Calculated properties

Crystal  Space group  Functional  Volume [Å³/atom]  observed
ZrBr  C2/m  PBE  26.1  ZrBr (R-3m): volume 24.86 Å³/atom (diffraction)
vacancy-ordered double perovskite Rb2PtBr6  -  HSEsol  31.4  -
Ti2CO  I41/amd  r2SCAN  10.0  -
ScZr2ICl6  P312, #149  r2SCAN+rVV10  26.6  -
thallium gold chloride TlAuCl4  C2/c, #15  r2SCAN+rVV10  27.1  volume 28.26 Å³/atom (diffraction)
V2MoO8  P1  r2SCAN+rVV10  14.8  V2MoO8 (Cmm2): volume 13.18 Å³/atom (diffraction)
BaMgMnBi2  P4/nmm  r2SCAN  31.3  -
potassium cobalt sulfide KCoS2  C2/c, #15  r2SCAN+rVV10  23.0  -
copper zinc gallium selenide CuZn2GaSe4  Pmn2_1, #31  r2SCANh  22.3  -
LuMn5Bi6  R-3m  r2SCAN  25.4  -
LuZn3  Pnma  r2SCAN  17.2  -
Cs3NiSiO5  P1  r2SCAN+U  21.8  -
SrMg  Pm-3m  r2SCAN  37.0  -
intermetallic Y2CoAl6  Fm-3m, #225  PBE  18.2  -
rubidium chromium chloride Rb3Cr2Cl9  R3m, #160  r2SCAN+U  27.0  -
Lu4Ag3F15  P-6  HSE06  12.8  -